First-principles data

1. ScTaOs2 (Fm-3m): r2SCAN average volume per atom 16.1 Å3/atom
2. Si3As4O12 (#5): r2SCAN average volume per atom 15.0 Å3/atom
3. half-Heusler PtLuSb (#216): r²SCAN+rVV10 average volume per atom 22.5 Å3/atom
4. IrSbTe (#198): r2SCAN average volume per atom 22.3 Å3/atom
5. Ni2CoSi6 (#71): r2SCAN average volume per atom 12.7 Å3/atom
6. SiO2 (C2/c): r2SCAN average volume per atom 11.3 Å3/atom; vs experiment: SiO2 (P3121): volume = 12.58 Å³/atom (diffraction)
7. HfBi6Te2 (P-3m1): r²SCAN+D4 average volume per atom 35.4 Å3/atom
8. HfTiRu2 (Fm-3m): r2SCAN average volume per atom 15.7 Å3/atom
9. Sn3In8Zn3N14 (#4): r²SCAN+rVV10 average volume per atom 14.5 Å3/atom
10. Re2TlKO8 (#82): r2SCAN average volume per atom 17.6 Å3/atom
11. Ga2In6Sr3BaGe15 (#146): r2SCAN average volume per atom 25.8 Å3/atom
12. KBeHCl2 (Pnma): r2SCAN average volume per atom 23.2 Å3/atom